Calculated properties

According to HSE06, Mg3HgO4 (Pmn21) has a calculated band gap of 2.60 eV.
According to r2SCAN+rVV10, Sn1 Te4 U1 (Cmc21) has a calculated band gap of 0.60 eV.
According to HSE06, C7 P1 S8 Y16 (P-1) has a calculated band gap of 0.00 eV.
Experimentally, AgSCN (C2/c) has a band gap of 3.4 eV (powder, nanostructure, diffuse reflectance). At the HSE06 level, AgSCN (R3m) shows a calculated band gap of 3.40 eV.
At the HSE06 level, As8 Te3 (R-3m) shows a calculated band gap of 0.00 eV.
According to HSE06, Ag1 Cd2 In1 S4 (I-42m) has a calculated band gap of 1.76 eV.
According to G0W0 with spin-orbit coupling, As3 In5 Se3 (Pmm2) has a calculated band gap of 1.01 eV.
According to HSE06, Cd1 Ge2 O5 (P-1) has a calculated band gap of 3.61 eV.
At the HSE06 level, GaAl2P3 (Cc) shows a calculated band gap of 2.26 eV.
Experimentally, Li2ZnSnSe4 (Pc) has a band gap of 2.0 eV (monoclinic). According to GW (G₀W₀@r2SCAN), wurtz-kesterite Li2ZnSnSe4 (start: r²SCAN) has a calculated band gap of 3.13 eV.
According to HSE06, Ca2Cu2HfS5 (C2/m) has a calculated band gap of 1.11 eV.
At the r²SCAN level, Cr5 Si1 (Cmmm) (treated as non-magnetic) shows a calculated band gap of 0.00 eV.
At the r2SCAN+rVV10 level, F6 Li2 Tc1 (P-31m) shows a calculated band gap of 2.84 eV.
According to HSE06, SrSn3O4 (P-62c) has a calculated band gap of 2.35 eV.
According to HSE06, N1 Sc2 Sn1 (P63/mmc) has a calculated band gap of 0.00 eV.
At the HSE06 level, Al1 Ge1 Te3 (P-31m) shows a calculated band gap of 1.66 eV.
At the HSE06 level, Bi1 Ca1 Se4 Y1 (Pnma) shows a calculated band gap of 2.35 eV.
According to HSE06, niningerite (MgS) has a calculated band gap of 3.80 eV.
According to r2SCANh, Bi7 Lu8 O32 Te1 (C2) has a calculated band gap of 0.00 eV.
At the HSE06 level, Hf7 O16 Zr1 (P-1) shows a calculated band gap of 5.59 eV.
At the HSE06 level, Dy1 Li1 O2 (P21/c) (remark: 4f levels left out) shows a calculated band gap of 5.61 eV.
At the HSE06 level, Sr6MnO8 (Fm-3m) shows a calculated band gap of 3.39 eV.
According to HSE06, Se4 Si1 Sn1 (I-4) has a calculated band gap of 2.58 eV.
At the G0W0 with spin-orbit coupling level, Mg5 S4 Se1 (R-3m) shows a calculated band gap of 3.73 eV.
According to PBE0, F24 In7 Ni1 Si4 (P-42m) has a calculated band gap of 2.64 eV.
According to G0W0 with spin-orbit coupling, Bi1 Ga3 In28 O48 (P-1) has a calculated band gap of 2.02 eV.
According to r2SCAN+rVV10, Ge1 In2 Mg1 N4 (I-42m) has a calculated band gap of 1.24 eV.
At the r2SCAN+rVV10 level, Au2 Th1 (P6/mmm) shows a calculated band gap of 0.00 eV.
According to r²SCAN, Cu3 La4 Pt1 (Pmm2) has a calculated band gap of 0.00 eV.
According to r²SCAN, UFe3B2 (P6/mmm) has a calculated band gap of 0.00 eV.
According to r2SCANh, Al7 As1 O44 Te16 (P1) has a calculated band gap of 3.69 eV.
In experiments on Ba2 Bi1 La1 O6 (C2/m), the band gap is 1.6 eV (optical absorption). According to DD-r2SCANH with spin-orbit coupling, Ba2 Bi1 La1 O6 (C2/m) has a calculated band gap of 4.26 eV.